| Formula | Space group | Case | Functional | Remark | Result | measured |
|---|---|---|---|---|---|---|
| Ga5In2N7 | I-4m2, tetragonal | - | PBEsol | - | V/N 12 A^3/atom | - |
| Sc3Al2N5 | C2/m | - | RPBE | - | V/N 11 A^3/atom | - |
| SnAuLi2 | F-43m, cubic | - | PBEsol | - | frequency of the lowest Γ-point optical mode (negative values denote imaginary frequencies) 116.4 cm^-1 | - |
| zeta′-SnAu5 | - | +2% uniaxial strain along [11-20] | PBE | - | a-axis length 5.172 Å; cell length c 14.51 Å; density 16.10 g/cm³; mean distance to the closest neighbouring atom 2.930 Å; shortest bond length from Sn to its first coordination sphere 2.961 Å; maximum first-shell Sn–neighbour separation r_max 3.053 Å | unstrained SnAu5 (ζ', hcp, R32): density 17.08 g/cm³; unstrained SnAu5 (R32): a = 5.092, c = 14.333 Å (diffraction) |
| ReMoC2Se2 | P2/m, monoclinic | - | r2SCAN | doubtful: it includes the strain energy of another functional's geometry | formation enthalpy 0.6 eV/atom | - |
| B2 ZnY | - | +2% biaxial strain in the (111) plane, other dimensions held | PBEsol | - | electronic DOS in a window of about ±0.2 eV centered on the Fermi energy 1.146 states/eV per atom; Fermi velocity averaged over the Fermi surface 2.956 10⁵ m/s; strain energy 7.806 meV/atom; average in-plane stress (tensile positive) 2.996 GPa | - |
| SnSiO4 | Cmmm | +1% biaxial strain in the (001) plane, other dimensions held | LDA | - | strain energy 3.163 meV/atom; average in-plane stress (tensile positive) 5.134 GPa | - |
| CdGa2O4 | I-4 | at 4 GPa | r2SCAN | - | CBM effective mass 0.28 m0 | - |
| MgTi4O8 | R-3m | - | GFN1-xTB (tight binding) | - | electronic DOS in a window of about ±0.4 eV centered on the Fermi energy 0.723 states/eV per atom | - |
| BeHg2 | Amm2 | on the lattice of BeZn2 | TPSS | - | calculated band gap 0.0 eV | - |
| PbMgSSe | Pmm2 | - | PBEsol | - | calculated band gap 0.5 eV | - |
| fcc In | - | - | PBEsol+SOC | - | electronic DOS in a window of about ±0.2 eV centered on the Fermi energy 0.462 states/eV per atom; Fermi velocity averaged over the Fermi surface 14.05 10⁵ m/s | - |
| Li3Zr2Ir3B | R3m | - | PET-OMat-S (machine-learned potential) | - | formation enthalpy -0.4 eV/atom | - |
| Li2AgSbBr6 | Fm-3m | - | LAK | - | hole effective mass (harmonic mean over directions) 0.324 m0 | - |
| Cu2NiPt | C2/m, monoclinic | at 1.5 GPa | PBE | without LO-TO splitting | highest phonon wavenumber at q = 0 (without LO–TO splitting) 250 cm^-1 | - |
| ZnHgS2 | P3m1, trigonal | -1.5% uniaxial strain along [11-20] | PBEsol | - | mean strain normal to the load axis 0.485 % | - |
| Al2LuLaO6 | I-42m, tetragonal | - | AM05 | - | CBM effective mass 0.73 m0 | - |
| Hf3BaO6 | P4/mmm, tetragonal | - | PW91 | doubtful: the cells may be in different spin or electronic states, so their differences needn't come from the stated change | electronic DOS in a window of about ±0.2 eV centered on the Fermi energy 0.499 states/eV per atom | - |
| GaInSb2 | Cm, monoclinic | Cm order with 54% unlike pairs | MACE-MPA-0 (machine-learned potential) | - | V/N 33 A^3/atom | - |
| ZnMg5O6 | Cmmm, orthorhombic | at 2.5 GPa | PBEsol | - | static dielectric constant ε0 11 | - |
| Al5CoMoTi | P4/mmm, tetragonal | +0.5% uniaxial strain along [100] | PBE | - | V/N 15 A^3/atom | - |
| K3NaS2O8 | P-3m1 | - | SevenNet-0+D3(BJ) (machine-learned potential) | - | VRH shear modulus G 20.96 GPa; Hill Young's modulus EH 52.84 GPa; elastic tensor component C11 68.57 GPa; elastic tensor component C12 27.35 GPa; elastic tensor component C13 15.32 GPa; elastic tensor component C33 77.35 GPa | - |
| YRh2Si2 | I4/mmm | at 4 GPa | PBEsol | without LO-TO splitting | highest phonon wavenumber at q = 0 (without LO–TO splitting) 484 cm^-1 | - |
| SnPdCoAg | Pm, monoclinic | - | PET-OMat-S (machine-learned potential) | without LO-TO splitting | highest phonon wavenumber at q = 0 (without LO–TO splitting) 199 cm^-1 | - |
| Ba2Si3C | R32 | - | WC | doubtful: it includes the strain energy of another functional's geometry | formation enthalpy -0.1 eV/atom | - |
| rhombohedral Al4C3 | - | +3% biaxial strain in the (0001) plane, other dimensions held | PBEsol | - | calculated direct band gap 1.870 eV | - |
| SnGe | P6_3mc, hexagonal | - | PBE | - | incompressibility 46 GPa | - |
| V4SrNa2O12 | P4/nbm, tetragonal | - | PBEsol | - | V/N 15 A^3/atom | volume 14.77 Å³/atom (diffraction) |
| NaLiTaNbO6 | R3 | +1.2% uniaxial strain along [0001] | PBE | doubtful | CBM effective mass 2.92 m0 | - |
| SiO2 | Fd-3m | - | non-SCC DFTB (tight binding) | without LO-TO splitting | highest phonon wavenumber at q = 0 (without LO–TO splitting) 1277 cm^-1 | SiO2 (P42/mnm): highest zone-centre phonon 966.2 cm⁻¹ (Raman) |
| FeB-type NiY | Pnma, orthorhombic | - | PBE | - | formation enthalpy -0.5 eV/atom | - |
| Ta3Hf | P-6m2, hexagonal | - | PBEsol | - | V/N 19 A^3/atom | - |